Computed values

Within mBEEF, a Pb-on-Al substitution in cubic Al₆Cd₄O₁₂Te [I4̄3m, #217] (1 in 12) (remark: doubtful: it includes the strain energy of another functional's geometry) is found to have a substitution energy E_sub of 7.57 eV.

The (11-20) surface of NaLiBe2As2 [P-3m1] (9.5 Å film) was studied in TASK, where its conduction band minimum below the vacuum level equals 2.32 eV.

Within r2SCAN, a neutral vacant Al site (next to 1 As and 3 Sb) in monoclinic AlAsGa₂Sb₂ [Pm, #6] (24-atom cell) is found to have an average outward movement of the atoms coordinating the defect site of -0.180 Å and a maximum host-atom displacement Δr_max of 0.273 Å.

Within HISS, the (110) surface of HfTi3Cu2 [P4mm] (4.2 Å film) is found to have a work function Φ of 4.28 eV.

Within r²SCAN+D3(BJ)-ATM+SOC, hexagonal PPdSr [P6̄m2, #187] is found to have an E_form of -1.13 eV atom⁻¹.

A sheet of NiV2F12 [P-1] (1 layer) was studied in r2SCAN, where its largest single-site spin moment (m_max) equals 1.755 μ_B.

tetragonal Ga₂SSi(110) [I4̄2d, #122] (5.9 Å film) was studied in HSE06, where its theoretical band-gap energy equals 0.83 eV.

Within r²SCAN+rVV10, V2ReMoS8 [Pmm2] is found to have an a of 3.142 Å, a cell length b of 12.16 Å and a c-axis lattice parameter of 5.463 Å.

Experimentally, ZrS1.5Se0.5 (alloy, P-3m1) has an ionisation energy of 6.74 eV ((001) face, photoemission threshold). Within LDA, a 2D form of orthorhombic S₃SeZr₂ [Pmn2₁, #31] (2 layers) (remark: doubtful) is found to have an ionization potential (IP) of 6.26 eV.

Within r²SCAN+rVV10, Br substituting for Te (site 5 of 10) in Ta4WTe10 [Cm] (1 in 30) is found to have a density of states within about 0.4 eV of the Fermi energy of 0.553 states/eV per atom.

orthorhombic AuPt₃(110) [Pmmm, #47] (6.9 Å film) was studied in r²SCAN+SOC, where its work function Φ equals 5.65 eV.

Within PBEsol, a Ni-on-Co substitution (12-fold site) in tetragonal Co₉GdSi₂ [I4₁/amd, #141] (1 in 18) is found to have an a of 9.535 Å, a c-axis lattice parameter of 6.190 Å, a mean dopant–neighbour distance over the 12 closest atoms of 2.559 Å and a per-atom volume change ΔV/V_0 of 0.023 %.